| crystal | space group | case | measured | theory | remark | result |
|---|---|---|---|---|---|---|
| ScZn2Se3F | P-6m2, No. 187 | under 4 GPa pressure | - | DFT-r2SCAN | - | lattice constant a 3.720 Å; lattice constant c 9.877 Å; density 6.055 g/cm³; mean distance to the nearest neighbour 2.475 Å; shortest distance from Se to its first shell of neighbours 2.599 Å; longest distance from Se to its first shell of neighbours 2.905 Å |
| ZrSiO4 | P4/nbm | - | ZrSiO4 (phase not stated): density 4.5 g/cm³ (288 to 298 K) | DFT-PBEsol | - | density 5.239 g/cm³; mean distance to the nearest neighbour 1.759 Å; lattice constant a 5.072 Å; lattice constant c 4.517 Å; mean distance from the Si site to its 4 nearest neighbours 1.671 Å |
| Lu2InGaO6 | P-6m2, No. 187 | - | - | DFT-PBEsol | - | shear modulus (Hill average) 66.38 GPa; Young's modulus (Hill average) 176.2 GPa; elastic constant C11 254.8 GPa; elastic constant C12 135.5 GPa; elastic constant C13 130.3 GPa; elastic constant C33 233.4 GPa |
| ZnLu2O4 | I4/mmm | - | - | DFT-PBEsol | - | hole mass (harmonic mean over directions) 0.700 m_e |
| 4H-ZnS | P63mc | -0.8% biaxial strain in the (0001) plane | unstrained ZnS (F-43m): highest zone-centre phonon 278 cm⁻¹ (at 16 K, by Raman scattering) | PET-OMat-S+D3(BJ) (machine-learned potential) | without LO-TO splitting | highest zone-center phonon 347 cm⁻¹ |
| Janus SnSSe | - | (0001) in-plane biaxial strain of -2.4% | - | r²SCAN+D3(BJ) | - | mean electronic relative permittivity 8.524 |
| ordered Ga0.5Al1.5O3 | R3, No. 146 | - | Ga0.5Al1.5O3 (alloy, R-3c): band gap 7.88 eV (film, XPS energy-loss onset) | DFT-HSE06 | - | calculated smallest direct gap 6.451 eV |
| Mg6S3Te2Se | P31m, No. 157 | (0001) in-plane biaxial strain of +1% | - | PET-OMAD-S (machine-learned potential) | - | energy relative to the unstrained cell 1.084 meV/atom; mean in-plane stress, positive in tension 0.655 GPa |
| rubidium aluminate (RbAlO2) | Fd-3m, No. 227 | (110) in-plane biaxial strain of +3% | - | DFT-PBE | - | mean in-plane stress, positive in tension 5.192 GPa |
| Pt4Au3 | R3m, No. 160 | - | - | DFT (LDA) | - | formation energy 0.02 eV per atom |
| CaCrF4 | I4/mcm, No. 140 | collinear AFM, moments changing sign from one (101) plane to the next | - | DFT-PBEsol | - | volume 12.8 Å³ per atom |
| ordered SnS1.25Se0.75 | - | sheet | - | DFT-PBEsol | - | calculated band gap 0.88 eV |